DFT results

Crystal & Space group & System & Theory & Remark & ω_max(Γ) [1/cm] & experiment \\
\hline
Ge1 O6 Sc2 Zn1 & P-6m2 & - & MACE-MPA-0 (machine-learned potential) & without LO-TO splitting & 794 & - \\
zinc-blende BP & F-43m & -4.5% uniaxial strain along [111] & DFT (PBEsol) & without LO-TO splitting & 870 & unstrained BP (zinc blende, F-43m): highest zone-centre phonon 794 cm⁻¹ (300 K, Raman scattering) \\
O6 Ru1 Sr2 Ti1 & I4/m & - & SevenNet-0 (machine-learned potential) & without LO-TO splitting & 727 & - \\
wurtzite CdS & - & +2% biaxial strain in the (0001) plane & DFT-LDA & without LO-TO splitting & 310 & CdS (F-43m): highest zone-centre phonon 246 cm⁻¹ (film, 4.1 nm, 100 K, in situ resonant Raman) \\
Mn2HgPb & P4/mmm & - & DFT (PBE) & not the ground state; without LO-TO splitting & 128 & - \\
Bi1 Te2 Tl1 & R-3m & - & r2SCAN meta-GGA & without LO-TO splitting & 111 & - \\
SnBi2S2Te2 & I-4m2 & - & PET-MAD-S 1.6 (machine-learned potential) & without LO-TO splitting & 228 & - \\
ordered Ge₀.₂₅Si₀.₇₅ & P2/m & - & DFT (PBEsol) & without LO-TO splitting & 495 & Ge0.25Si0.75 (diamond-type random alloy, Fd-3m): highest zone-centre phonon 502 cm⁻¹ (film, 300 K, Raman scattering) \\
ordered Sc₀.₅Al₀.₅N & P3m1 & on the lattice of ScGaN2 & DFT (PBEsol) & without LO-TO splitting & 636 & - \\
B1 Ga1 P2 & R3m & - & PET-OMat-S (machine-learned potential) & without LO-TO splitting & 709 & - \\
CuAu-ordered GaSb₀.₅As₀.₅ & P-4m2 & - & r2SCAN meta-GGA & without LO-TO splitting & 245 & - \\
B1 Ga1 N1 P1 & P-6m2 & +0.5% biaxial strain in the (0001) plane & DFT-LDA & without LO-TO splitting & 969 & - \\
trigonal BaSi2 & P-3m1 & -3% biaxial strain in the (0001) plane & revPBE & without LO-TO splitting & 427 & BaSi2 (orthorhombic, Pnma): highest zone-centre phonon 486 cm⁻¹ (film, Raman microscopy) \\
ordered Hf₀.₅Ti₀.₅O₂ & I-4m2 & -1.6% biaxial strain in the (001) plane & MACE-MPA-0 (machine-learned potential) & without LO-TO splitting & 647 & - \\
alpha-SrSi₂ & - & -4.5% biaxial strain in the (111) plane, other dimensions held & DFT (PBEsol) & without LO-TO splitting & 493 & - \\
alpha-Ti & P6₃/mmc & -0.8% biaxial strain in the (0001) plane & vdW-DF-C09 & without LO-TO splitting & 193 & - \\
Si3GeSn2 & I-4m2 & at 3 GPa & SevenNet-l3i5 (machine-learned potential) & without LO-TO splitting & 351 & - \\
Al2 As1 Bi1 & P3m1 & - & r2SCAN meta-GGA & without LO-TO splitting & 360 & - \\
As2 B1 Sb1 & P-3m1 & - & DFT-LDA & without LO-TO splitting & 805 & - \\
zincblende CdSe & F-43m & - & MS2 & without LO-TO splitting & 164 & zone-centre TO phonon 169 cm⁻¹ (zincblende, 300 K) \\
B2NAs & P-6m2 & - & rev-vdW-DF2 & without LO-TO splitting & 1187 & - \\
Al1 B5 P6 & P-6m2 & - & GFN1-xTB (tight binding) & without LO-TO splitting & 1126 & - \\
Cu3Au-type Pt₃Sn & - & at 7.5 GPa & MACE-MPA-0 (machine-learned potential) & without LO-TO splitting & 180 & - \\
MgHgSeTe & P3m1 & - & r2SCAN meta-GGA & without LO-TO splitting & 285 & - \\